crystal & space group & case & functional & remark & result & observed \\
\hline
Ag2GeO3 & P212121, orthorhombic & neutral O vacancy (V_O), O-rich & HSE06 hybrid DFT & - & defect formation energy 2.05 eV & - \\
Mn3GaN(100) & Pm-3m, cubic & - & RPBE & - & ΔE_N (RPBE) -0.34 eV & - \\
K4HfO4 & P-1, triclinic & - & r2SCAN meta-GGA & - & calculated density 3.63 g/cm3; energy above the convex hull of competing phases -72 meV atom⁻¹; cohesive energy Ec 4.62 eV atom⁻¹ & - \\
Y2Ni12Sb7 & P-6 & (11-20) surface, no spin & r2SCAN meta-GGA & - & E_surf 0.93 J/m2 & - \\
NiRhGe2 & P21/m & - & r2SCAN meta-GGA & - & theoretical band-gap energy 0.00 eV & - \\
PdAuIn2(20-21) & P-3m1, trigonal & - & RPBE & - & E_surf 0.57 J/m2 & - \\
Sm3GaO6 & Cmc21, orthorhombic & neutral O vacancy (V_O) & r2SCAN meta-GGA & 4f moments left out & total magnetic moment change ΔM upon vacancy formation 0.00 Bohr magnetons & - \\
MgSnF6 & R-3, rhombohedral & - & r2SCAN meta-GGA & - & atomic volume 13.4 Å3/atom & - \\
TaMo2(102) & I4/mmm, tetragonal & - & r²SCAN+rVV10 & - & E_surf 3.69 J/m2 & - \\
BiTeSe & C2/m & - & r2SCAN meta-GGA & - & theoretical direct band gap 0.88 eV & - \\
Zn2Ti3O8 & P63mc, hexagonal & Al interstitial defect (Al_i) & r²SCAN, against HSE06's band edges & - & energy separation between the deepest defect level and the nearest band edge 0.74 eV & - \\
InGa5N6 & P3m1 & - & r2SCAN meta-GGA & - & ε∞ (r2SCAN) 5.79 & - \\
Mg4CdS5 & P3m1, trigonal & - & r²SCAN+rVV10 & - & formation energy from the elements -1.47 eV atom⁻¹ & - \\
Au5ZnGa & Cmcm, orthorhombic & - & r2SCAN meta-GGA & - & formation energy from the elements -0.13 eV atom⁻¹ & - \\
hexagonal PdTe(10-10) & - & - & RPBE & - & ΔE_H (RPBE) 0.25 eV; RPBE-calculated adsorption energy E_ads for CO -0.353 eV; ΔE(*H) − ΔE(*CO) (GGA-RPBE) 0.60 eV & - \\
zinc-blende InP & - & - & r²SCAN+rVV10, harmonic & - & r2SCAN-calculated lowest optical vibrational frequency at Γ (minus sign for imaginary modes) 300 cm-1; highest q = 0 phonon frequency from the analytic part of the r2SCAN dynamical matrix 300 cm-1; ω_min at cell-doubling q-points (r2SCAN, negative if imaginary) 53 cm-1; phonon ω_min (r2SCAN, negative if imaginary, else 0) 0 cm-1; maximum phonon energy ħω_max (r²SCAN) 346 cm-1; r²SCAN mean phonon frequency 208 cm-1 & highest zone-centre phonon 306.9 cm⁻¹ (zinc blende (B3), confocal micro-Raman) \\
LuTi7N8 & Fm-3m & - & r2SCAN meta-GGA & - & atomic volume 9.9 Å3/atom & - \\
ScNi4Zn & F-43m & (110) surface, no spin & r2SCAN meta-GGA & - & E_surf 2.14 J/m2 & - \\
La24HfTi11O60 & Pm, monoclinic & - & r2SCAN meta-GGA & - & calculated density 5.55 g/cm3; energy above the convex hull of competing phases 3 meV atom⁻¹; cohesive energy Ec 7.05 eV atom⁻¹ & - \\
La2Sn2O7 pyrochlore & - & - & r2SCAN meta-GGA & - & atomic volume 14.0 Å3/atom & - \\
GdV3O9 & C2/c, monoclinic & - & HSE06 hybrid DFT & - & theoretical direct band gap 4.23 eV; theoretical band-gap energy (incl. SOC) 4.22 eV & - \\
Nd3GaO6(110) & Cmc21, orthorhombic & - & the study of adsorption in HSE06 (starting from r²SCAN's structures) & at this coverage & Ead of H using HSE06 0.73 eV & - \\
ZnGaSbTe & Pmn21, orthorhombic & - & DD-RSH-CAM with spin-orbit coupling & - & theoretical DD-RSH-CAM Eg(min. direct) − Eg(fundamental) 0.12 eV & - \\
BaAg6Sn2 & P4/mmm, tetragonal & - & r²SCAN+rVV10 & - & magnetic moment 0.00 μB/atom & - \\
BaPd3Tl2(11-21) & P6mm, hexagonal & - & r2SCAN meta-GGA & - & E_surf 0.83 J/m2 & - \\
PbCeV2O8(100) & I-4m2, tetragonal & on: anion & r²SCAN+U & - & E_ads(CH3) on an anion 0.16 eV & - \\
SrPr7Nb8O32 & C2, monoclinic & - & HSE06 hybrid DFT & 4f levels left out & theoretical band-gap energy 0.00 eV & - \\
Nb3NiSi3 & C2/m, monoclinic & - & r2SCAN meta-GGA & - & elongation ratio of the Wulff shape 1.05; ECS flatness 1.04; area fraction of the dominant facet family in the Wulff shape 16 %; area-weighted mean surface energy from the Wulff construction 2.06 J/m2; formation energy at a particle size of 5 nm -0.453 eV atom⁻¹; degree of sphericity of the equilibrium crystal habit 0.94 & - \\
Sc5SeS4 & R-3m, rhombohedral & - & r2SCAN meta-GGA & - & shear modulus G 56 GPa; E 142 GPa & - \\
InSe & I4/mmm, tetragonal & start: HSE06 & G₀W₀@HSE06 & - & lowest direct HSE06+G0W0 bandgap 1.48 eV; excess of the smallest direct quasiparticle bandgap over the fundamental one in one-shot GW from HSE06 1.24 eV & InSe (hexagonal layered): smallest direct gap 1.4 eV \\
Ge3SiTe4(210) & Pmn21, orthorhombic & - & RPBE & on (210), next to Ge and Si & dissociative adsorption barrier of gas-phase H2 (RPBE) 0.798 eV; DFT-RPBE transition state energy for dissociative chemisorption of H2 0.80 eV & - \\
Hg2Cd2ZnTe5 & I-4m2 & - & r2SCAN meta-GGA & - & calculated density 6.51 g/cm3; energy above the convex hull of competing phases 11 meV atom⁻¹; cohesive energy Ec 2.00 eV atom⁻¹ & - \\